Simulation summary

r2SCAN+D3 predicts that alpha-ZrSi (space group Pnma) has a lattice constant a of 6.967 Å, a lattice constant b of 3.775 Å and a lattice constant c of 5.292 Å. Measurements on it find a = 6.993, b = 3.784, c = 5.3 Å (powder, Debye-Scherrer XRD, on the paper's own axes).

PBE0 predicts that fluorite TbO2 (space group Fm-3m) (4f electrons in the valence) has a lattice constant a of 5.217 Å. In experiments on TbO2 (Fm-3m), a = 5.22 Å (fluorite type).

r2SCANh predicts that hexagonal close-packed rhenium has a lattice constant a of 2.750 Å and a lattice constant c of 4.454 Å. Experiment gives it a = 2.76, c = 4.458 Å (hexagonal).

DFT-r2SCAN gives orthorhombic IrGe (space group Pnma) a lattice constant a of 5.565 Å, a lattice constant b of 3.583 Å and a lattice constant c of 6.280 Å. In experiments on it, a = 5.605, b = 3.484, c = 6.296 Å (orthorhombic MnP-type, Pnma setting, single crystal X-ray diffraction, on the paper's own axes).

DFT-r2SCAN predicts that tetragonal Au$_{2}$LaGe$_{2}$ (space group I4/mmm) has a lattice constant a of 4.476 Å and a lattice constant c of 10.470 Å. As measured, Au2LaGe2 (I4/mmm) has a = 4.422, c = 10.45 Å (ThCr2Si2-type tetragonal, 300 K, powder XRD).

DFT (LDA) predicts that tetragonal LaOCl (space group P4/nmm) has a lattice constant a of 4.034 Å and a lattice constant c of 6.759 Å. In experiments on it, a = 4.119, c = 6.883 Å.

BLYP gives K2Mo3O10 (space group C2/c) a lattice constant a of 14.444 Å, a lattice constant b of 9.006 Å, a lattice constant c of 8.757 Å and a cell angle β of 97.81 degrees.

vdW-DF3-opt2 gives tetragonal Pb$_{3}$O$_{4}$ (trilead tetraoxide) (space group P4$_{2}$/mbc) a lattice constant a of 8.884 Å and a lattice constant c of 6.706 Å. Experimentally, it has a = 8.811, c = 6.563 Å (minium, tetragonal, 298 K, neutron powder diffraction).

r2SCAN+D3 predicts that hexagonal IrSi$_{3}$ (iridium trisilicide) (space group P6$_{3}$mc) has a lattice constant a of 4.710 Å and a lattice constant c of 6.325 Å. Measurements on it find a = 4.35, c = 6.63 Å (hexagonal).

revPBE+D3 predicts that orthorhombic perovskite strontium zirconium trioxide (space group Pnma) has a lattice constant a of 5.840 Å, a lattice constant b of 8.208 Å and a lattice constant c of 5.790 Å. When SrZrO3 (Pnma) is measured, a = 4.088 Å (on the paper's own axes).

vdW-DF-cx predicts that rhombohedral Al$_{2}$Li$_{3}$ (space group R$\bar{3}$m) has a lattice constant a of 4.470 Å and a lattice constant c of 14.114 Å. As measured, Al2Li3 (R-3m) has a = 4.482, c = 14.18 Å (powder X-ray diffraction).

revTPSS gives orthorhombic GeS2 (space group Fdd2) (remark: it relaxed far from the starting structure) a lattice constant a of 10.888 Å, a lattice constant b of 22.764 Å and a lattice constant c of 8.384 Å. In experiments on GeS2 (Fdd2), a = 11.66, b = 22.34, c = 6.86 Å (diffraction, on the paper's own axes).

r2SCAN+D4 predicts that RbSn2Br5 (space group I4/mcm) has a lattice constant a of 8.500 Å and a lattice constant c of 14.853 Å. As measured, RbSn2Br5 (I4/mcm) has a = 8.433, c = 14.735 Å (tetragonal, (NH4)Pb2Br5 type, 295 K, neutron powder diffraction).

DFT-HSE06 predicts that hexagonal Pd2Ge (space group P-62m) has a lattice constant a of 6.688 Å and a lattice constant c of 3.464 Å. Experiment gives Pd2Ge (P-62m) a = 6.712, c = 3.408 Å (Fe2P type).

vdW-DF3-opt2 gives Th3P4-type La$_{3}$Te$_{4}$ a lattice constant a of 9.606 Å. Measurements on La3Te4 (I-43d) find a = 9.634 Å (Th3P4 type).

SCAN gives Fe2P-type Pt2Ge (space group P-62m) a lattice constant a of 6.687 Å and a lattice constant c of 3.519 Å. In experiments on it, a = 6.67, c = 3.52 Å (C22).

r2SCANh gives LiNbO3-type lithium metatantalate a lattice constant a of 5.124 Å and a lattice constant c of 13.772 Å. In the lab, it shows a = 5.153, c = 13.781 Å (diffraction).

PBE+D3 gives cubic triiron tetraoxide (remark: D3 may have made this false) a lattice constant a of 8.338 Å. In experiments on it, a = 8.394 Å (spinel).

MS2 predicts that monoclinic boron trisulfide (space group P2$_{1}$/c) has a lattice constant a of 4.264 Å, a lattice constant b of 10.860 Å, a lattice constant c of 19.240 Å and a cell angle β of 95.48 degrees.

revPBE+D3 gives rhombohedral BaLiB$_{9}$O$_{15}$ (space group R$\bar{3}$c) a lattice constant a of 11.103 Å and a lattice constant c of 17.117 Å. When BaLiB9O15 (R-3c) is measured, a = 10.964, c = 17.033 Å (293 K, diffraction).

DFT-r2SCAN gives wolframite InTaO4 (space group P2/c) a lattice constant a of 4.838 Å, a lattice constant b of 5.801 Å, a lattice constant c of 5.170 Å and a cell angle β of 91.33 degrees. As measured, InTaO4 (P2/c) has a = 4.832 Å (powder XRD, on the paper's own axes).

r2SCAN0 gives orthorhombic GaGd$_{4}$SbS$_{9}$ (space group Aea2) a lattice constant a of 13.580 Å, a lattice constant b of 13.991 Å and a lattice constant c of 14.225 Å. In experiments on it, a = 13.573, b = 13.896, c = 14.098 Å (293 K, diffraction, on the paper's own axes).

HSE06+D3 predicts that NdAlGe (space group I41md) has a lattice constant a of 4.182 Å and a lattice constant c of 14.481 Å. When it is measured, a = 4.231, c = 14.636 Å (tetragonal LaPtSi type, 173 K, single crystal x-ray diffraction).

r2SCAN+D4 predicts that 2D layered perovskite caesium antimony iodide has a lattice constant a of 8.469 Å and a lattice constant c of 10.443 Å. Experimentally, it has a = 8.435, c = 10.39 Å (diffraction).